DFT results

Crystal, Symmetry, Functional, Cell volume per atom [A^3/atom], observed
KSeBr3, "P2_1/m, #11", r²SCAN+rVV10, 31.7, -
IrMgGe2, "Cmcm, #63", r2SCAN, 16.6, -
K2PtN4O8Cl2, "P2_1/c, #14", r2SCAN, 16.8, volume 17.03 Å³/atom (diffraction)
TiFe2Si, "P4/mmm, #123", r2SCAN, 11.3, -
ZnRuSc2C, "P4/mmm, #123", r2SCAN, 15.9, -
Ta3CrSe8, "P-6m2, #187", r²SCAN+rVV10, 21.7, -
Ca4SiAs, P4/mmm, r2SCAN, 29.3, -
VSn2CsBr8, "P-1, #2", r²SCAN+U+rVV10, 33.3, -
Ga4AuSe7, "Pmn2_1, #31", r²SCAN+rVV10, 27.3, -
Mo8Fe6Co2Sr16O45, "P1, #1", r²SCAN+U, 13.1, -
CaHF, "F-43m, #216", r2SCAN, 13.3, -
NpAg3Cl8, "R-3m, #166", r²SCAN+rVV10, 25.3, -
Cu7Y2, "R-3m, #166", r2SCAN, 15.2, -
La6IrAg5, Cmmm, r2SCAN, 26.8, -
Pt3Co, "I4/mmm, #139", r2SCAN, 14.5, Pt3Co (Pm-3m): volume 14.06 Å³/atom (diffraction)
Mn2Ni9Ga, P4/mmm, r2SCAN, 11.1, -
CuY2RbTe4, "Cmcm, #63", r²SCAN+rVV10, 31.7, -
Rh2RbCs3O6, "C2/m, #12", r²SCAN+rVV10, 23.8, -
ordered SiTe1.5S0.5, "Cm, #8", r²SCAN+rVV10, 32.9, -
Pt3PrB, "P4mm, #99", r2SCAN, 16.6, volume 16.15 Å³/atom (diffraction)
TiTl2KCl6, "P-1, #2", r²SCAN+U+rVV10, 28.5, -
Rh2Ca2Si, "C2/c, #15", r2SCAN, 20.1, -
VMg30BiO32, "P4/mmm, #123", r²SCAN+U, 9.7, -
In5ZnY6, "Cmmm, #65", r2SCAN, 25.8, -